First-principles data

tetragonal SiSe$_2$ [P$\bar{4}$m2, No. 115] | SCAN+rVV10 | V/N 24.9 Å^3/atom [measured: SiSe2 (Ibam): volume = 28.28 Å³/atom (diffraction)]
Ba2MnCrP4O14 [P1] | HSE06 | V/N 13.4 Å^3/atom
tetragonal ScZrIn [I4mm, No. 107] | MACE-MPA-0 (machine-learned potential) (remark: doubtful: it relaxed to a cell whose proportions differ from the given one's by over 8%) | V/N 22.8 Å^3/atom
Ag3In2Sb2 [P-1] | SevenNet-l3i5 (machine-learned potential) (remark: doubtful: the cells may differ in a second way, such as a distortion that only some of them made, so their differences needn't come from the stated change) | V/N 24.9 Å^3/atom